Simulation summary

Compound, Symmetry, Case, Theory, Result, measured
monoclinic MgIn₂GeN₄, Pc, -, HSE06, calculated band gap 2.12 eV, -
tetragonal Cu₂MgSiTe₄, I4̄2m, -, r2SCAN+rVV10, volume 27.4 Å³ per atom, -
InNbO4, P2/c, -, PBE0, formation energy -2.35 eV per atom, -
Hf3Fe2Si3, Cmcm, (010) surface, r²SCAN, work function 3.77 eV, -
orthorhombic Y₂TiO₅, -, "neutral O vacancy defect (Vac_{O}), O-rich conditions", r²SCAN, formation energy 5.92 eV, -
orthorhombic La₃GaOS₅, Pnma, -, HSEsol, calculated band gap 1.85 eV, band gap = 2.3 eV (diffuse reflectance)
(010)-oriented orthorhombic CsSCN surface, Pnma, -, the study of adsorption in HSE06+D4 (starting from r2SCAN's structures), adsorption energy of H by HSE06+D4 1.45 eV, -
tetragonal RhNbO₄ (rhodium niobium oxide), I4₁md, -, HSE06, calculated least direct gap 2.51 eV; calculated band gap with spin-orbit coupling 2.51 eV, -
orthorhombic Nd₃FeO₆ (neodymium iron oxide), Cmc2₁, (110) face, the study of adsorption in HSE06+D4 (starting from r2SCAN's structures), adsorption energy of OH by HSE06+D4 0.35 eV, -
rhombohedral HfZr₃C₂ (hafnium zirconium carbide), R3̄m, -, r²SCAN, density 7.66 g/cm³; energy above competing phases 6 meV/atom; cohesive energy 7.19 eV/atom; states at Fermi level 0.30 per eV per atom, -
tetragonal AgBS₂, I4̄2d, Cr at the B position (Cr_{B}), "r2SCAN, against HSE06's band edges", "defect's donor level, below the conduction-band bottom 2.22 eV; defect's acceptor level, above the valence-band top 1.72 eV; defect's deepest level, from the nearer band edge 1.29 eV", -
Mg3Au, P-3c1, -, r²SCAN, formation energy -0.43 eV per atom, -
trigonal TiNi₁₅Si₂₄ (titanium nickel silicide), P3m1, "(011̄1) face, NSP calculation", r²SCAN, surface energy 1.64 J/m², -
Cu2ZnGeTe3S, Cm, (021) surface, r2SCAN+rVV10, surface energy 0.53 J/m², -
monoclinic LuYO₂(O₂), Cm, -, r²SCAN, depth of the self-trapped hole's level 1.89 eV; hole self-trapping energy 0.687 eV, -
hexagonal Cr₃AlC₂ (chromium aluminum carbide), P6₃/mmc, "(0001) face, sites: 1", "RPA, on RPBE's structures", adsorption energy of H in the RPA -0.79 eV, -